orthorhombic intermetallic MnRh₆Ga₅ in Cmmm, No. 65 / r2SCAN meta-GGA / bulk elastic modulus: 208 GPa
trigonal ordered Mg₀.₅Zn₀.₅MoN₂ in P3̄m1, No. 164 / r2SCAN meta-GGA / bulk elastic modulus: 264 GPa
tetragonal titanium sulfide Ti₃S in P4₂/n, No. 86 / r2SCAN meta-GGA / bulk elastic modulus: 149 GPa
monoclinic KCuPO₄·H₂O in P2₁/c, No. 14 / r2SCAN meta-GGA / bulk elastic modulus: 30 GPa
orthorhombic intermetallic Au₂GaBi in Pmmn, No. 59 / r2SCAN meta-GGA / bulk elastic modulus: 87 GPa
MnPd5Zn4 in P4/mmm / r2SCAN meta-GGA / bulk elastic modulus: 157 GPa
tetragonal rubidium praseodymium telluride RbPrTe₄ in P4/nbm, No. 125 / r2SCAN+rVV10 / bulk elastic modulus: 29 GPa
Y4RuZn3 in P4/mmm / r2SCAN meta-GGA / bulk elastic modulus: 74 GPa
TiTaMo4 in Cmmm / r2SCAN meta-GGA / bulk elastic modulus: 229 GPa
tetragonal lanthanum gallium oxide LaGaO₃ in P4/mbm, No. 127 / r2SCAN meta-GGA / bulk elastic modulus: 193 GPa [experiment: LaGaO3 (Pnma): bulk modulus 172 GPa (isothermal equation of state from diffraction to 2.2 GPa)]
orthorhombic intermetallic BaRh₂Ga₅ in Immm, No. 71 / r2SCAN meta-GGA / bulk elastic modulus: 45 GPa
triclinic C₂₄H₄₀O₂ in P1̄, No. 2 / r2SCAN+rVV10 / bulk elastic modulus: 12 GPa
Ni2NbSn in Fm-3m / r2SCAN meta-GGA / bulk elastic modulus: 189 GPa
SrAl2Cl8 in P2/c / r2SCAN+rVV10 / bulk elastic modulus: 15 GPa
orthorhombic sodium nickel oxide Na₂NiO₂ in Cmc2₁, No. 36 / r2SCAN+U / bulk elastic modulus: 82 GPa
monoclinic intermetallic La₂Ir₂Al in C2/c, No. 15 / r2SCAN meta-GGA / bulk elastic modulus: 105 GPa
trigonal calcium cadmium antimonide CaCd₂Sb₂ in P3̄m1, No. 164 / r2SCAN+rVV10 / bulk elastic modulus: 47 GPa
BaCr4S7 in P21/c / r2SCAN meta-GGA / bulk elastic modulus: 63 GPa
tetragonal ordered Sn₀.₇₅Ge₀.₂₅Te in P4/mmm, No. 123 / r2SCAN+rVV10 / bulk elastic modulus: 48 GPa
monoclinic intermetallic Zr₂Au₆In in C2/m, No. 12 / r2SCAN meta-GGA / bulk elastic modulus: 144 GPa
triclinic vanadium sulfide V₉S₈ in P1, No. 1 / r2SCAN meta-GGA / bulk elastic modulus: 65 GPa
orthorhombic ordered SrGa₀.₂₅Al₀.₇₅ in Pmm2, No. 25 / r2SCAN meta-GGA / bulk elastic modulus: 31 GPa
orthorhombic hafnium copper silicide HfCuSi in Pnma, No. 62 / r2SCAN meta-GGA / bulk elastic modulus: 165 GPa
Nb6MoNi in I4/mmm / r2SCAN meta-GGA / bulk elastic modulus: 192 GPa
orthorhombic calcium gallium aluminum sulfide CaGaAlS₄ in Cmcm, No. 63 / r2SCAN meta-GGA / bulk elastic modulus: 60 GPa
tetragonal intermetallic Ti₂CuAu in P4mm, No. 99 / r2SCAN meta-GGA / bulk elastic modulus: 152 GPa
monoclinic beryllium arsenide BeAs₂ in P2₁/c, No. 14 / r2SCAN meta-GGA / bulk elastic modulus: 71 GPa
orthorhombic tantalum arsenide Ta₂As in Pnnm, No. 58 / r2SCAN meta-GGA / bulk elastic modulus: 209 GPa
Co(AsF3)2(AsF6)2 in P21/c / r2SCAN+U+rVV10 / bulk elastic modulus: 21 GPa
tetragonal intermetallic LaNiRhGa₂ in P4/nmm, No. 129 / r2SCAN meta-GGA / bulk elastic modulus: 115 GPa
BaAl2 in Fd-3m / r2SCAN meta-GGA / bulk elastic modulus: 44 GPa
orthorhombic Al2 Ca5 Ge2 N8 in Pbcn, No. 60 / r2SCAN meta-GGA / bulk elastic modulus: 128 GPa